Calculated properties

[hybrid DFT (HSE06)] TaNiB (Cmcm), at 8 gigapascals: calculated band gap = 0.00 eV
[hybrid DFT (HSE06)] SrIr4P3 (P4/mmm): calculated band gap = 0.00 eV
[vdW-DF] VSb3S8 (R-3m), on the lattice of VSb3Se8: calculated band gap = 0.00 eV
[DFT-LDA] Hf₂CoIn (P4/mmm): calculated band gap = 0.00 eV
[hybrid DFT (HSE06)] Sc₃BiTe₅Se (P2₁/m): calculated band gap = 1.05 eV
[DFT (r2SCAN)] UOS (P4/nmm) (remark: doubtful): calculated band gap = 0.00 eV
[DFT (r2SCAN)] Ga3PAsSb (P3m1) (remark: doubtful: so small a gap may close between the k-points): calculated band gap = 0.05 eV
[MS1] In₃AuAl₃Ge₂ (P6̄2m), ε_biax = +2.4% in the (101̄0) plane, all other strains zero: calculated band gap = 0.00 eV
[HSE06@PBE] InAl3N4 (Pm), +3% biaxial strain in the (001) plane, other dimensions held: calculated band gap = 3.03 eV
[HISS] RuO2 (C2/m) (remark: doubtful): calculated band gap = 0.54 eV [lab value: RuO2 (P42/mnm): band gap 0 eV (a metal, no gap)]
[hybrid DFT (HSE06)] Zn₂TiO₄ (P4₃22), -1.5% isotropic strain within the (001) plane: calculated band gap = 4.14 eV [lab value: unstrained Zn2TiO4 (cubic inverse spinel, Fd-3m): optical gap 3.56 eV (direct Tauc plot, phase assigned within multiphase powder, diffuse reflectance Tauc plot)]
[rVV10] TiTaSnS₆ (Cm), in the HfTaSnS₆ lattice: calculated band gap = 0.00 eV
[DFT (PBEsol)] Mn₂Pt₃Pd₃ (P1): calculated band gap = 0.00 eV
[hybrid DFT (HSE06)] HfZr3N4 (C2/m): calculated band gap = 0.00 eV
[CAM-B3LYP] C₆H₁₆ClN (P31c), at 1 gigapascals: calculated band gap = 10.44 eV
[DD-r²SCANH] MgZn₂O₃ (P3̄m1), -0.8% isotropic strain within the (0001) plane: calculated band gap = 4.27 eV [lab value: MgZn2O3 (alloy, P63mc): band gap 3.99 eV (film, optical transmission)]
[DFT (r2SCAN)] Hf₂TaS₅Te (P3m1), ε_biax = +1.6% in the (0001) plane, all other strains zero: calculated band gap = 0.00 eV
[DFT (r2SCAN)] Nb2MoRu (Fm-3m): calculated band gap = 0.00 eV
[DFT (PBEsol)] In₆N₃P₂As (Pmm2): calculated band gap = 0.00 eV
[DFT (PBEsol)] Li₂ZnSi (F4̄3m): calculated band gap = 0.16 eV
[OFR2] C₂₃H₂₅NO₄ (P1̄): calculated band gap = 1.87 eV
[PBE0] Ba₃SiSe (Imma): calculated band gap = 1.13 eV
[hybrid DFT (HSE06)] BaBiSbO₆ (P312): calculated band gap = 3.43 eV
[PBEsol+D3(BJ)] NaClF (I4/mmm), -0.8% isotropic strain within the (110) plane: calculated band gap = 1.86 eV